We ran GGA-PBEsol on the (0 0 1) niobium(IV) oxide surface (#12) (thickness t = 18.9 Å) and found that its specific surface energy is 1.01 J m-2.
We ran GGA-PBE on HfTiC (Cmmm) and found that its computed band gap E_g is 0.00 eV.
We ran MS2 on zirconium digermanide (#63) and found that its density of states N(E) averaged over approximately E_F ± 0.2 eV is 0.244 states/eV per atom.
When zinc-blende InSb (F-43m) is calculated with MS2, the volume per atom is 34.6 Å3/atom. Experiment gives it a volume of 34.12 Å³/atom (diffraction).
When the point defect Sb_{Sn} (site 3 of 3) in Sn3HfS8 (#8) (substitution level 1/6) is calculated with GGA-PBE (remark: doubtful: the moment doesn't fit the electron count, so bands are partly filled on this k-mesh), the net spin magnetisation per cell is 0.555 μB and the maximum site-projected spin moment is 0.076 μB.
We ran GGA-PBEsol on Al2InYGa2N6 (#8) and found that its volume per atom is 10.4 Å3/atom.
When Ge7Si5 (R3) is calculated with GGA-PBEsol, the formation energy is 0.02 eV/atom.
We ran r2SCAN+rVV10 on Bi substituting for Te (site 3 of 3) in Mo2STe3 (P3m1) (1 in 12) and found that its cell parameter a is 3.459 Å, its c is 13.64 Å, its average distance from the dopant site to its 3 nearest neighbors is 2.873 Å and its volume change per atom is 0.238 %.
We ran r²SCAN on In substituting for Ge (site 1 of 3) in PdPtGe (P1) (1 in 9) and found that its cell parameter a is 3.626 Å, its b is 6.651 Å, its c is 6.720 Å, its average distance from the dopant site to its 9 nearest neighbors is 2.748 Å and its volume change per atom is 1.511 %.
We ran r²SCAN on the (110) surface of rock-salt PbSe (Fm-3m) (10.8 Å film) and found that its CBM depth below vacuum is 4.26 eV. Measurements on PbSe (Fm-3m) find an electron affinity of 4.2 eV.
We ran r²SCAN on TaAu3S2Te2 (#35) (-0.8% biaxial strain in the (010) plane, indexed on the ordered cell) and found that its computed maximum bandgap in the neighbourhood of the Fermi energy is 1.030 eV and its computed gap between the highest occupied and lowest unoccupied levels is 1.030 eV.
We ran GGA-PBEsol on Ag substituting for Ca in CaZnF4 (Cmmm) (1 in 4) and found that its net spin magnetisation per cell is 1 μB and its maximum site-projected spin moment is 0.540 μB.
We ran LDA on Ni2LaGe2 (#139) and found that its volume per atom is 16.4 Å3/atom.
When a two-dimensional crystal of 1T-hafnium(IV) selenide (4-layer stack) is calculated with r2SCAN+D3(BJ), the VBM depth below vacuum is 5.87 eV.
When FeTiO3 (#155) is calculated with GGA-PBE, the cell parameter a is 5.114 Å, the c is 13.93 Å, the crystal density is 4.789 g/cm³, the mean NN distance is 1.990 Å and the mean bond length at the Ti site for 6-fold coordination is 2.000 Å. As measured, FeTiO3 (ilmenite, R-3) has a density of 4.7 g/cm³ (specific gravity).
We ran PET-OMat-S (machine-learned potential) on Ni2AuAg (C2/m) and found that its B_0 is 145 GPa.
We ran r2SCAN+rVV10 on a (100)-cut slab of zirconium trialuminide (roughly 8 angstroms thick) and found that its workfunction is 4.31 eV.
We ran PBE0 on InScSi2O7 (#5) and found that its computed band gap E_g is 6.23 eV.
We ran LDA on the point defect Pb_{In} in InScYN3 (#156) (substitution level 1/4) (remark: doubtful: the moment doesn't fit the electron count, so bands are partly filled on this k-mesh) and found that its net spin magnetisation per cell is 0.521 μB and its maximum site-projected spin moment is 0.101 μB.
We ran r²SCAN on Si3C (#115) and found that its density of states N(E) averaged over approximately E_F ± 0.4 eV is 0.090 states/eV per atom.
We ran r²SCAN on the (1 0 0) rutile germanium(IV) oxide surface (thickness t = 8.9 Å) and found that its specific surface energy is 1.19 J m-2.
When the (1 0 0) ordered Si1.5Ge0.5C surface (#44) (thickness t = 9.6 Å) is calculated with r²SCAN, the CBM depth below vacuum is 4.78 eV.
We ran GGA-PBEsol on the point defect Sb_{As} in B1 yttrium monoarsenide (substitution level 1/16) and found that its density of states N(E) averaged over approximately E_F ± 0.4 eV is 0.126 states/eV per atom.
When WS2O (#123) is calculated with SCAN (remark: doubtful: it includes the strain energy of another functional's geometry), the mixing enthalpy with respect to Pm-3m WO3 and Pm-3m WS3 is -10.70 meV atom⁻¹.
When the neutral point defect Al_{As} in ordered AlP0.75As0.25 (#38) (32 atoms per supercell) is calculated with GGA-PBE (remark: doubtful: the moment doesn't fit the electron count, so bands are partly filled on this k-mesh), the net spin magnetisation per cell is 1.332 μB and the maximum site-projected spin moment is 0.107 μB.
When Pb2MoWO8 (I-4) is calculated with rSCAN (remark: doubtful: it includes the strain energy of another functional's geometry), the mixing enthalpy with respect to I41/a PbWO4 and I41/a PbMoO4 is 0.166 meV atom⁻¹.
We ran GGA-PBEsol on the (0 0 1) Pt4Ir surface (#87) (thickness t = 3.9 Å) and found that its density of states N(E) averaged over approximately E_F ± 0.2 eV is 1.552 states/eV per atom.
We ran PW91 on FeB-type hafnium monosilicide and found that its density of states N(E) averaged over approximately E_F ± 0.2 eV is 0.216 states/eV per atom.
We ran WC on the point defect N_{O} (site 5 of 6) in Fe2CaSi4O12 (#5) (substitution level 1/24) (remark: not the ground state) and found that its net spin magnetisation per cell is 19 μB and its maximum site-projected spin moment is 4.043 μB.
We ran PET-OMat-S (machine-learned potential) on the (1 0 0) Cu2As surface (#129) (thickness t = 9.4 Å) and found that its specific surface energy is 0.81 J m-2.
When a sheet of Sc2Te3 (R-3m) (2 layers) is calculated with PBE+D3(BJ), the CBM depth below vacuum is 4.84 eV.
We ran r²SCAN on Cd2MgSeTe2 (#156) and found that its computed maximum bandgap in the neighbourhood of the Fermi energy is 1.377 eV and its computed gap between the highest occupied and lowest unoccupied levels is 1.377 eV.